At the DFT-PBEsol level, TiTaC2 (titanium tantalum carbide) (P4/mmm) (+2% strain along [100], no Poisson relaxation) shows an average distance from each atom to its closest neighbor of 2.186 Å, a shortest Ta–X distance (X in the first shell) of 2.186 Å and a d_max from Ta to its first coordination shell of 2.212 Å. According to DFT-PBEsol, Li2Mn2CoO8 (lithium manganese cobalt oxide) (C2/m) (remark: doubtful) has an average volume per atom of 10.0 Å^3/atom. At the DFT (r2SCAN) level, A15 V3Si shows a min. optical phonon freq. at Γ (imag. as negative) of 75.71 cm-1. At the DFT (r2SCAN) level, LiCaGaAs2 (lithium calcium gallium arsenide) (P3m1) ((0001) plane strained biaxially by -3.6%) shows a total energy per atom referenced to zero strain of 22.85 meV/atom and a mean biaxial stress (tension positive) of -5.083 GPa. According to DFT-PBE, a 2D sheet of ordered In0.5Ga0.5S (remark: doubtful) has a CBM depth below vacuum of 4.13 eV. At the revPBE level, β-Si3N4 (P63/m) shows a calculated minimum direct band gap of 4.314 eV. Measurements on Si3N4 (c (cubic), Fd-3m) find a band gap of 4.8 eV. At the SevenNet-0+D3(BJ) (machine-learned potential) level, ordered CdS0.5Se0.5 (R3m) shows a min. optical phonon freq. at Γ (imag. as negative) of 29.48 cm-1. At the DFT-PBEsol level, AlN (aluminum nitride) (F-43m) ((111) plane strained biaxially by +1%) shows a min. optical phonon freq. at Γ (imag. as negative) of 633.1 cm-1. At the GFN1-xTB (tight binding) level, brookite TiO2 (Pbca) shows an average volume per atom of 9.6 Å^3/atom. In the lab, it shows a volume of 10.72 Å³/atom (diffraction). At the RPBE level, a 2D sheet of CdBr2 (cadmium bromide) shows a mean 2D Young's modulus of 18.58 N/m. According to hybrid DFT (HSE06), 1T-HfSe2 (P-3m1) has a calculated band gap of 0.91 eV. As measured, it has a band gap of 1.22 eV (CdI2-type layered hexagonal, single crystal, 300 K, optical absorption). At the DFT-PBEsol level, YAl3N4 (yttrium aluminum nitride) (Pm-3m) shows a theoretical density of 4.552 g/cc, an average distance from each atom to its closest neighbor of 2.176 Å, an a-axis lattice constant of 4.351 Å and a mean bond length between the Y site and its 6 nearest neighbours of 2.176 Å. According to DFT-PBE, AsGa2Al5N8 (P-42m) (cell parameters taken from InGa2Al5N8) has an average distance from each atom to its closest neighbor of 1.932 Å and a mean bond length between the As site and its 4 nearest neighbours of 2.144 Å. At the PET-MAD-S 1.6 (machine-learned potential) level, Mg6S4SeTe (P3m1) shows a B_0 of 51 GPa. According to hybrid DFT (HSE06), AlSc4InN6 (aluminum scandium indium nitride) (C2/m) has a calculated band gap of 2.09 eV. According to rev-vdW-DF2, B1 PbSe has a B_0 of 50 GPa. Measurements on PbSe (Fm-3m) find a bulk modulus of 54 GPa (cubic, from elastic constants). At the MACE-MPA-0 (machine-learned potential) level, ferroelectric LiNbO3 (R3c) shows an average volume per atom of 11.2 Å^3/atom. In experiments on it, the volume is 10.62 Å³/atom (293 K, diffraction). At the PBE+D3(BJ) level, ZrSnS4 (zirconium tin sulfide) (P2/m) shows a shortest S–X distance (X in the first shell) of 2.555 Å and a d_max from S to its first coordination shell of 2.638 Å. At the DFT-PBEsol level, 10H-SiC (P3m1) (-1% uniaxial strain along [0001]) shows an electron effective mass m* of 0.48 m_e. As measured, unstrained SiC (phase not stated) has an electron mass of 0.6 m_e. According to DFT-PBE, ordered Ti0.6Zr0.4N (R-3m) (remark: doubtful: it includes the strain energy of another functional's geometry) has a formation enthalpy of -1.67 eV/atom. According to EAM (force field), L10 PdPt (P4/mmm) ((001) plane strained biaxially by -1.5%) has an average volume per atom of 14.6 Å^3/atom. At the DFT-PBE level, beta-Sn3N4 (remark: doubtful: it includes the strain energy of another functional's geometry) shows a formation enthalpy of 0.35 eV/atom. According to PET-MAD-S 1.6 (machine-learned potential), ZrSiC2 (P63mc) has a min. optical phonon freq. at Γ (imag. as negative) of 82.38 cm-1. At the DFT-PBE level, CoNi3Si8 (cobalt nickel silicide) (Pmmm) ((001) plane strained biaxially by +1%) shows a calculated band gap of 0.00 eV. At the DFT (r2SCAN) level, alpha-MnO2 (ferromagnetic (001) planes stacked antiferromagnetically) shows a calculated band gap of 1.77 eV. In the lab, MnO2 (α, I4/m) shows a band gap of 1.3 eV. At the GLLB-SC level, ordered Cd0.25Zn0.75S0.75Se0.25 (Pm) shows an electron effective mass m* of 0.17 m_e. According to PET-OMAD-S (machine-learned potential), ordered BaHf0.5Zr0.5P2 (P4mm) ((001) plane strained biaxially by +2%) has an average volume per atom of 28.3 Å^3/atom. At the PBEsol+D3 level, ilmenite CdSnO3 (R-3) (-1.5% biaxial strain in the (0001) plane) shows an average volume per atom of 12.9 Å^3/atom. According to MACE-MPA-0 (machine-learned potential), MgGeO3 (R32) ((11-20) plane strained biaxially by -0.8%) has a total energy per atom referenced to zero strain of 1.300 meV/atom and a mean biaxial stress (tension positive) of -2.646 GPa. At the PET-MAD-S 1.6 (machine-learned potential) level, La2Au3Sb (Pmm2) (+0.5% biaxial strain in the (001) plane) shows an average volume per atom of 25.7 Å^3/atom. At the DFT (LDA) level, CeSb (cerium antimonide) (Fm-3m) ((001) plane strained biaxially by +2%) shows a total magnetic moment per atom of 0.52 μB/atom. Experimentally, unstrained CeSb (field-aligned paramagnetic phase above the 1/3 plateau, Fm-3m) has a saturation moment per atom of 1 μB (single crystal, SQUID magnetometry). According to DFT-PBE, Mn6Ni16P7 (Fm-3m) has a formation enthalpy of -0.42 eV/atom.